compound; space group; system; method; remark; result; observed
molybdenum tin germanide (Mo6SnGe); No. 123; -; r2SCAN; -; "D(E) averaged from about 0.2 eV below to about 0.2 eV above EF 0.862 states/eV per atom; isotropic shear modulus μ (Hill approximation) 52.55 GPa; E_Hill 146.5 GPa; single-crystal elastic constant C11 328.4 GPa; single-crystal elastic constant C12 159.0 GPa; single-crystal elastic constant C13 205.8 GPa"; -
C6H4S4; No. 14; -; HSE06+D3; -; computed bandgap 2.33 eV; -
calcium zinc oxide (CaZn2O3); No. 156; -; PBEsol; without LO-TO splitting; highest phonon wavenumber at q = 0 (without LO–TO splitting) 584 cm-1; -
Ca2Ni6Cu3Ag intermetallic; No. 44; ε = +1.5% along [001], all other strain components zero; r2SCAN; -; "mean nearest-neighbour (NN) spacing 2.508 Å; distance from calcium to the closest atom in its first coordination shell 2.834 Å; longest center-to-vertex distance in the Ca coordination polyhedron 3.300 Å"; -
carbon bisulfide; No. 64; -; PET-OMAD-S+D3(BJ) (machine-learned potential); doubtful: it relaxed to a cell whose proportions differ from the given one's by over 8%; lowest ω_opt(Γ) (< 0 if imaginary) 43.62 cm-1; -
Mo4AlGeC2; No. 187; (10-10) plane strained biaxially by +1.2%; HSE06; -; "D(E) averaged from about 0.2 eV below to about 0.2 eV above EF 0.446 states/eV per atom; elastic strain energy 4.924 meV per atom; average of the two in-plane principal stresses (tension taken as positive) 4.897 GPa"; -
europium cobalt phosphide (EuCo4P3); No. 123; (001) plane strained biaxially by -2%; PBEsol; -; "D(E) averaged from about 0.2 eV below to about 0.2 eV above EF 0.540 states/eV per atom; spin polarization around the Fermi energy 22.70 %; highest spin moment of any atom 6.671 μ_B; elastic strain energy 10.09 meV per atom; average of the two in-plane principal stresses (tension taken as positive) -6.347 GPa"; -
TiCo6Al5 intermetallic; No. 65; -; HSE06; -; D(E) averaged from about 0.4 eV below to about 0.4 eV above EF 0.391 states/eV per atom; -
FeIr3; Pm-3m; -; r2SCAN; -; mean atomic volume 13.9 Å³/atom; -
Ni2Au3CuSn6 intermetallic; No. 163; under 8 GPa; PBEsol; -; mean atomic volume 18.3 Å³/atom; -
In2PbC; P63/mmc; -; r2SCAN; -; mean atomic volume 21.0 Å³/atom; -
L12 Ni3Sn; Pm-3m; +1% biaxial strain in the (001) plane, other dimensions held; optB88-vdW; doubtful: the average over energy may be far from the value at the Fermi level itself, and can even change the other way; D(E) averaged from about 0.2 eV below to about 0.2 eV above EF 0.757 states/eV per atom; -
Sr4CrFeO6; C2/m; -; r2SCAN; -; highest spin moment of any atom 3.499 μ_B; -
cadmium zinc telluride (CdZn5Te6); No. 156; -; MVS; -; computed minimum direct band gap 2.601 eV; -
Ir8Ni3 intermetallic; No. 12; ε = +1.5% along [001], all other strain components zero; optB88-vdW; -; D(E) averaged from about 0.4 eV below to about 0.4 eV above EF 1.240 states/eV per atom; -
Mn2IrRu2PtAl2; No. 115; -; SevenNet-0 (machine-learned potential); -; "isotropic shear modulus μ (Hill approximation) 41.62 GPa; E_Hill 117.6 GPa; single-crystal elastic constant C11 292.7 GPa; single-crystal elastic constant C12 174.0 GPa; single-crystal elastic constant C13 208.6 GPa; single-crystal elastic constant C33 263.0 GPa"; -
Ti4Ge3O; Cmmm; -; HSE06; -; formation enthalpy -0.78 eV atom⁻¹; -
IrCu5 intermetallic; No. 65; -; SevenNet-0 (machine-learned potential); -; mean atomic volume 12.3 Å³/atom; -
YZnSn2 intermetallic; No. 129; +1.2% uniaxial strain parallel to [100]; PBEsol; -; "D(E) averaged from about 0.2 eV below to about 0.2 eV above EF 0.412 states/eV per atom; elastic strain energy 0.880 meV per atom; uniaxial stress (tension positive) 1.111 GPa"; -
silver antimony ditelluride; No. 38; -; PET-MAD-S 1.6 (machine-learned potential); -; energy relative to the Cmmm phase 0.95 meV per atom; -
wolframite-type GaTaO4; P2/c; -; r2SCAN; -; computed minimum direct band gap 4.287 eV; -
TiCoNi2 intermetallic; No. 123; using the TiNi2Pd cell parameters; LAK; doubtful; "D(E) averaged from about 0.2 eV below to about 0.2 eV above EF 0.555 states/eV per atom; mean carrier speed at the Fermi energy 1.841 10⁵ m/s; spin polarization around the Fermi energy -74.27 %; highest spin moment of any atom 1.564 μ_B"; -
digallium trisulfide; No. 8; -; PBEsol; -; mean atomic volume 23.4 Å³/atom; Ga2S3 (Cc): volume 21.34 Å³/atom (294 K, diffraction)
Y3Se2S2; C2/m; -; BEEF-vdW; -; D(E) averaged from about 0.2 eV below to about 0.2 eV above EF 0.354 states/eV per atom; -